Simulation summary

| Compound | Symmetry | Case | Functional | Calculated band gap [eV] | lab value |
|---|---|---|---|---|---|
| MgZnO2 | P3m1 | at 15 GPa | GW (G₀W₀@PBE) | 3.88 | Mg0.5Zn0.5O (alloy): band gap 4.5 eV (film, metastable solid solution) |
| ZrTiS6 (zirconium titanium sulfide) | - | freestanding sheet, isotropic in-plane strain of +4.5% | HSE06 | 1.70 | - |
| CdZn4S5 (cadmium zinc sulfide) | I-4m2, No. 119 | - | PBE | 1.69 | CdZn4S5 (alloy, F-43m): band gap 3.25 eV (film, 190 nm, optical absorption) |
| InP (indium(III) phosphide) | - | - | HSE06@PBE | 1.33 | band gap 1.35 eV (cubic (-43m)) |